A (001)-oriented surface of InRhO<sub>3</sub> (#62) (10.5 Å thick film) was studied in PBEsol, where its electron affinity equals 4.67 eV.

A free-standing 2D crystal of AuHS (#39) (number of layers: 3) was studied in optB88-vdW, where its electron affinity equals 2.76 eV.

A (001)-oriented surface of Na<sub>4</sub>UO<sub>5</sub> (#87) (4.6 Å thick film) was studied in PBEsol, where its electron affinity equals 2.11 eV.

Within HISS+SOC, a (010)-oriented surface of YTaN<sub>2</sub>O (#26) (12.2 Å thick film) is found to have an electron affinity of 2.45 eV.

A free-standing 2D crystal of molybdenum ditelluride (#187) (number of layers: 2) was studied in r2SCAN+rVV10, where its electron affinity equals 3.91 eV. Experiment gives MoTe2 (P63/mmc) an electron affinity of 4.14 eV (film, 5.6 nm, UPS valence edge combined with the Tauc gap).

A (100)-oriented surface of SrCaTi<sub>2</sub>O<sub>6</sub> (#121) (5.4 Å thick film) was studied in LDA+U, where its electron affinity equals 2.23 eV.

A (100)-oriented surface of Rb<sub>2</sub>MgCl<sub>2</sub>I<sub>2</sub> (#139) (12.7 Å thick film) was studied in r2SCAN+rVV10, where its electron affinity equals 1.67 eV.

Within r2SCAN, a (11-20)-oriented surface of Mg<sub>2</sub>Cd<sub>3</sub>Se<sub>3</sub>Te<sub>2</sub> (#160) (6.6 Å thick film) is found to have an electron affinity of 3.63 eV.

A (10-11)-oriented surface of calcium nitride (#164) (17.8 Å thick film) was studied in LDA, where its electron affinity equals 1.43 eV.

Within r2SCAN, a free-standing 2D crystal of HMnCl<sub>3</sub> (#2) (layer count 1) (remark: not the ground state) is found to have an electron affinity of 3.57 eV.

Within HSE12s, a (110)-oriented surface of full-Heusler Sr<sub>2</sub>AuBi (5.6 Å thick film) is found to have an electron affinity of 2.71 eV.

A free-standing 2D crystal of SnHgSe<sub>2</sub> (#160) (layer count 1) was studied in LDA (remark: doubtful), where its electron affinity equals 4.69 eV.

Within r2SCAN, the (001) surface of TaTi2O6 (P42/mnm) (17.9 Å film) is found to have an electron affinity of 3.61 eV.

Within HSE06, a (010)-oriented surface of CaLa<sub>2</sub>ZrO<sub>6</sub> (#14) (6.0 Å thick film) is found to have an electron affinity of 1.61 eV.

Within LDA, a (11-20)-oriented surface of RbIrTe<sub>2</sub> (#166) (10.3 Å thick film) is found to have an electron affinity of 3.37 eV.

Within r2SCAN+rVV10, a (010)-oriented surface of BaAsF (#12) (8.9 Å thick film) is found to have an electron affinity of 2.15 eV.

The (110) surface of SnSe (I4/mmm) (9.1 Å film) was studied in r2SCAN, where its electron affinity equals 4.14 eV. Measurements on SnSe (orthorhombic (GeS-type, Pnma)) find an electron affinity of 4.03 eV ((100) face, photoemission plus optical absorption).

Within HISS, the (11-20) surface of Na2TiTeO6 (R-3) (5.4 Å film) is found to have an electron affinity of 2.77 eV.

Within HSE06, the (11-20) surface of BaBePH (P3m1) (13.9 Å film) is found to have an electron affinity of 1.91 eV.

A (110)-oriented surface of cesium hexafluorotitanate (#225) (9.5 Å thick film) was studied in r2SCAN, where its electron affinity equals 3.37 eV.

Within HSEsol, a (11-20) slab of titanium(III) oxide (around 8 Å in thickness) (remark: doubtful) is found to have an electron affinity of 3.58 eV.

Within HSE06+D3(BJ), a two-dimensional crystal of HfTiSnS6 (No. 8) (2 layers) (remark: doubtful) is found to have an electron affinity of 5.55 eV.

Within TASK, a (010)-oriented surface of BaWN<sub>3</sub> (#12) (5.8 Å thick film) is found to have an electron affinity of 0.90 eV.

A (11-20)-oriented surface of Ga<sub>3</sub>AlPAs<sub>3</sub> (#156) (7.9 Å thick film) was studied in HSE06, where its electron affinity equals 3.63 eV.